First-principles data

| Formula | Space group | System | experimental value | Method | Volume [Å³/atom] |
|---|---|---|---|---|---|
| GeSi3 | R3m | - | - | PBEsol | 20.6 |
| ClF5 | Cmc21 | - | - | HSE06+D3(BJ) | 15.4 |
| GaNbO4 | F-43m | +1.5% uniaxial strain parallel to [110] | unstrained GaNbO4 (C2): volume 12.59 Å³/atom (diffraction) | LAK | 25.9 |
| BaMgPd2In2 | P-3m1 | - | - | r2SCAN-L | 24.9 |
| FeCN2 | P-6m2 | - | FeCN2 (P63/mmc): volume 10.87 Å³/atom (293 K, diffraction) | PBEsol | 9.7 |
| PtS2Cl2 | C2/m | +0.8% uniaxial strain parallel to [010] | - | r2SCAN+D3(BJ) | 20.8 |
| HfRh2Cu | Fm-3m | - | - | HSE06 | 14.9 |
| HPbSeCl | C2/m | +3% biaxial strain in the (001) plane | - | rVV10 | 25.1 |
| In5ScN6 | P31m | - | - | PBEsol | 15.2 |
| FrKAg2Te2 | P-3m1 | - | - | r2SCANh | 35.3 |
| MgTe | F-43m | - | MgTe (P63mc): volume 33.00 Å³/atom (diffraction) | LDA | 32.2 |
| zinc-blende SiGe | F-43m | at 3 GPa | - | PET-OMAD-S (machine-learned potential) | 20.5 |